{"formula": "RbHS", "sg": "Cmcm", "case": "+2% biaxial strain in the (001) plane", "xc": "RS-DDH", "calculated band gap [eV]": 5.70}
{"formula": "CsYIn2I4Br2", "sg": "P1", "xc": "MACE-MPA-0 (machine-learned potential)", "volume [Å³ per atom]": 49.9}
{"formula": "Ti2SnN", "sg": "R-3m", "xc": "rVV10", "calculated band gap [eV]": 0.00}
{"formula": "LaH2Br", "sg": "R-3m", "xc": "r2SCAN+D3(BJ)", "volume [Å³ per atom]": 18.6}
{"formula": "antimony nitride (SbN)", "sg": "C2/m", "xc": "rev-vdW-DF2", "calculated band gap [eV]": 1.21}
{"formula": "NaRhGa", "sg": "P4/nmm", "xc": "r²SCAN", "B0 [GPa]": 39}
{"formula": "Li6TePo2", "sg": "Immm", "xc": "r2SCAN+D3(BJ)-ATM", "mean high-frequency relative permittivity": 5.025, "polarization-averaged long-wavelength refractive index": 2.242}
{"formula": "SnGeSi", "sg": "P3m1", "case": "-1% biaxial strain in the (0001) plane", "xc": "GFN1-xTB (tight binding)", "volume [Å³ per atom]": 25.7}
{"formula": "CuPtF6", "sg": "R-3", "measured": "CuPtF6 (P-1): volume 12.28 Å³/atom (diffraction)", "xc": "PET-OMat-S (machine-learned potential)", "volume [Å³ per atom]": 12.8}
{"formula": "PdAl2", "sg": "P-62m", "xc": "optPBE-vdW", "volume [Å³ per atom]": 15.7}
{"formula": "TaW2B6", "sg": "R-3m", "case": "-1.5% strain applied along the [11-20] axis", "xc": "PET-OMAD-S (machine-learned potential)", "energy relative to the unstrained structure [meV/atom]": 2.825, "uniaxial normal stress (compression negative) [GPa]": -6.902}
{"formula": "K2NiF4-type Ca2SiO4", "sg": "I4/mmm", "measured": "Ca2SiO4 (P21/c): volume 12.37 Å³/atom (diffraction)", "xc": "optPBE-vdW", "volume [Å³ per atom]": 10.9}
{"formula": "alpha-N", "sg": "Pa-3", "case": "at 4.5 GPa", "xc": "PBEsol+D3(BJ)", "remark": "doubtful: the result may have an error that comes from the set-up or the analysis", "lowest Γ-point phonon frequency excluding acoustic modes (imaginary reported as negative) [cm^-1]": 28.52}
{"formula": "ordered Zr0.5Ti0.5S2", "sg": "P2/m", "xc": "HSE06+D3(BJ)", "volume [Å³ per atom]": 19.6}
{"formula": "Rh3Co2", "sg": "I4/mmm", "xc": "PBEsol", "net spin moment [Bohr magnetons per atom]": 0.70}
{"formula": "cubic SrF2", "sg": "Fm-3m", "xc": "r²SCAN", "calculated band gap [eV]": 7.56}
{"formula": "Al2PAs", "sg": "R3m", "case": "+1.5% biaxial strain in the (0001) plane", "xc": "GFN1-xTB (tight binding)", "energy relative to the unstrained structure [meV/atom]": 4.226, "average in-plane stress (tensile positive) [GPa]": 2.048}
{"formula": "MgIrZn", "sg": "I4mm", "xc": "r²SCAN", "E_f [eV/atom]": -0.32}
{"formula": "MoW2N6", "sg": "C222", "xc": "r2SCAN+D3(BJ)", "calculated direct band gap [eV]": 1.154}
{"formula": "cadmium indium sulfide (CdIn2S4)", "sg": "I-42m", "case": "applied [001]–[100] shear of +3%", "measured": "unstrained CdIn2S4 (spinel, Fd-3m): band gap 2.3 eV", "xc": "HSE06", "calculated band gap [eV]": 2.34}
{"formula": "K3WS4", "sg": "I-43m", "xc": "LDA", "electronic DOS in a window of about ±0.4 eV centered on the Fermi energy [states/eV per atom]": 0.495}
{"formula": "ScPt2In", "sg": "P4/mmm", "xc": "PET-MAD-S 1.6 (machine-learned potential)", "remark": "without LO-TO splitting", "highest Γ-point phonon frequency [cm^-1]": 278}
{"formula": "Rb3RhH6", "sg": "Fm-3m", "xc": "PBEsol+DMFT", "largest paramagnetic-state d-shell local moment at long times [Bohr magnetons]": 0.000, "largest instantaneous d-shell moment m_inst [Bohr magnetons]": 1.055}
{"formula": "In3AlN4", "sg": "P-43m", "case": "+2% biaxial strain in the (001) plane", "xc": "PBEsol", "volume [Å³ per atom]": 14.2}